Computed values

formula & symmetry & case & functional & result & lab value \\
\hline
intermetallic UNi₂Sn & Fm-3m & - & PBEsol & a-axis length 6.378 Å & a = 6.485 Å \\
hafnium zirconium vanadium nitride Hf₃Zr₂V₃N₈ & R3m & carbon dopant on a nitrogen site (site 3 of 8), 12.5% C & PBEsol & a-axis length 3.115 Å; c 59.88 Å; per-atom volume change ΔV/V0 0.451 % & - \\
Po3 Rb2 & Cc & barium dopant on a rubidium site (site 2 of 2), 1 in 12 & r2SCAN & a-axis length 8.865 Å; b 11.58 Å; c 8.556 Å; mean dopant-site bond length (CN = 9) 3.796 Å; per-atom volume change ΔV/V0 -1.445 % & - \\
nickel orthosilicate spinel & - & phosphorus dopant on a nickel site, 1 in 8 & r2SCAN & a-axis length 8.159 Å; per-atom volume change ΔV/V0 4.149 % & - \\
tantalum selenide Ta₂Se & P4/nmm & chlorine dopant on a selenium site, 1 in 8 & r2SCAN+D3(BJ) & a-axis length 3.364 Å; c 9.938 Å; mean dopant-site bond length (CN = 5) 2.704 Å; per-atom volume change ΔV/V0 0.038 % & - \\
La1 O12 Sb5 & R-3m & - & r2SCAN & a-axis length 7.307 Å; c 16.55 Å & a = 7.271, c = 16.467 Å (single crystal, 295 K, single-crystal XRD) \\
Ag1 Cu1 Hg1 S4 Si1 & I-4 & selenium dopant on a sulfur site, 1 in 16 & r2SCAN & a-axis length 5.594 Å; c 10.68 Å; mean dopant-site bond length (CN = 4) 2.503 Å; per-atom volume change ΔV/V0 0.985 % & - \\
intermetallic Ru₃Rh₂Co₅ & P3m1 & - & r2SCAN & a-axis length 2.628 Å; c 20.64 Å & - \\
Ba4O3 & R-3m & Sr substituting for Ba (3-fold site), 1 in 16 & r2SCAN & a-axis length 3.935 Å; c 40.61 Å; mean dopant-site bond length (CN = 3) 2.491 Å; per-atom volume change ΔV/V0 -1.100 % & - \\
Ag3CuIn4Te8 & P-4 & Sb substituting for Te (next to 1 Ag, 1 Cu and 2 In), 1 in 16 & r2SCAN & a-axis length 6.400 Å; c 12.90 Å; mean dopant-site bond length (CN = 4) 2.712 Å; per-atom volume change ΔV/V0 -0.300 % & - \\
Ni3Cu2 & R-3m & - & PBEsol & a-axis length 2.471 Å; c 30.39 Å; density 9.399 g/cm3; average distance from each atom to its closest neighbor 2.453 Å; min. internuclear distance 2.442 Å & - \\
Br4 Cs2 F2 Ir1 & C2/m & bismuth dopant on an iridium site, 1 in 4 & r2SCAN & a-axis length 12.88 Å; b 7.537 Å; c 7.627 Å; mean dopant-site bond length (CN = 2) 2.212 Å; per-atom volume change ΔV/V0 2.285 % & - \\